Calculated properties

Task: estimate the DFT (PBEsol) result for TiAs (space group P4/nmm, #129).
Answer: calculated band gap 0.00 eV
When TiAs (P63/mmc) is measured, the band gap is 0 eV (metallic, no gap).

Task: estimate the DFT (PBEsol) result for Mg3Hf4Zr2 (space group P-1) (at 4 GPa).
Answer: volume 21.2 Å³ per atom

Task: estimate the HSEsol result for PtPd2Au (space group P4/mmm).
Answer: lowest optical phonon at the zone centre (negative if imaginary) 118.5 cm⁻¹

Task: estimate the DFT (PBEsol) result for D022 Al3Nb (remark: doubtful).
Answer: resistivity at 300 K 22.7 μΩ cm

Task: estimate the vdW-DF-C09 result for Al2Ga3In2As7 (space group R3m, #160) (remark: doubtful: the gap is so narrow that the bands may be crossed or inverted).
Answer: calculated band gap 0.05 eV

Task: estimate the hybrid DFT (HSE06) result for AlTaHf2C4 (space group Pmmm, #47) (remark: doubtful: it includes the strain energy of another functional's geometry).
Answer: energy of formation -0.60 eV per atom

Q: What does DFT (PBEsol) give for PtP2 (space group C2/c)?
A: The bulk modulus is 145 GPa.

Task: estimate the PET-MAD-S 1.6 (machine-learned potential) result for GaInB2N4 (space group R3m, #160) (remark: without LO-TO splitting).
Answer: top optical phonon 1200 cm⁻¹